Calculated properties

1. bismuth niobate (space group C2/c), -2% biaxial strain parallel to (001): hybrid DFT (HSE06) (remark: without LO-TO splitting) highest optical phonon frequency at Γ 771 cm^-1; vs experiment: unstrained BiNbO4 (Pnna): highest zone-centre phonon 894 cm⁻¹ (powder, Raman scattering at room temperature)
2. Ag5Cu (space group Pmmm): hybrid DFT (HSE06) (remark: without LO-TO splitting) highest optical phonon frequency at Γ 161 cm^-1
3. InZnSr4 (space group P4/mmm), -1.2% axial strain in the [001] direction: hybrid DFT (HSE06) (remark: without LO-TO splitting) highest optical phonon frequency at Γ 114 cm^-1
4. BiAuSrBa (space group F-43m): DFT (r2SCAN) (remark: without LO-TO splitting) highest optical phonon frequency at Γ 99 cm^-1
5. TlGeI3 (space group R-3): hybrid DFT (HSE06) (remark: without LO-TO splitting) highest optical phonon frequency at Γ 173 cm^-1
6. GaB3N4 (space group Pm), constrained to the ScB3N4 lattice: PET-MAD-S 1.6 (machine-learned potential) (remark: without LO-TO splitting) highest optical phonon frequency at Γ 1211 cm^-1
7. Co5Si (space group Cmmm): DFT-PBEsol (remark: without LO-TO splitting) highest optical phonon frequency at Γ 325 cm^-1
8. Li2NaSb (space group Fm-3m): SevenNet-l3i5 (machine-learned potential) (remark: without LO-TO splitting) highest optical phonon frequency at Γ 250 cm^-1
9. Al3FeTiZr (space group R3m): DFT (r2SCAN) (remark: doubtful; without LO-TO splitting) highest optical phonon frequency at Γ 509 cm^-1
10. Ag5Sr (space group F-43m): DFT (r2SCAN) (remark: without LO-TO splitting) highest optical phonon frequency at Γ 213 cm^-1
11. strontium peroxide (space group Cmcm), +2% (001) biaxial strain, out-of-plane dimension fixed: r2SCAN+D3(BJ) (remark: without LO-TO splitting) highest optical phonon frequency at Γ 871 cm^-1; vs experiment: unstrained SrO2 (I4/mmm): highest zone-centre phonon 865 cm⁻¹ (powder, Raman)
12. Pt5Ta (space group Cmmm), under 8 GPa pressure: DFT-PBEsol (remark: without LO-TO splitting) highest optical phonon frequency at Γ 194 cm^-1
13. Ti2HfScC4 (space group P2/m): SevenNet-l3i5 (machine-learned potential) (remark: without LO-TO splitting) highest optical phonon frequency at Γ 703 cm^-1
14. MoV2 (space group P-3m1): DFT-PBEsol (remark: without LO-TO splitting) highest optical phonon frequency at Γ 253 cm^-1
15. rubidium iodate (space group R3m): r2SCAN+D4 (remark: without LO-TO splitting) highest optical phonon frequency at Γ 752 cm^-1
16. Ga4AsPSb2 (space group I-4): B3LYP (remark: without LO-TO splitting) highest optical phonon frequency at Γ 322 cm^-1